DFT results

ordered Ti0.5Zr0.5O2 (Cmmm), on the lattice of HfZrO4 | DFT (r2SCAN) (remark: without LO-TO splitting) | top zone-centre optical mode 709 cm⁻¹; vs measured: unstrained Ti0.5Zr0.5O2 (alloy, Pbcn): highest zone-centre phonon 799 cm⁻¹ (Raman spectroscopy)
HfNb5 (P2/m) | PET-OMat-S (machine-learned potential) (remark: without LO-TO splitting) | top zone-centre optical mode 173 cm⁻¹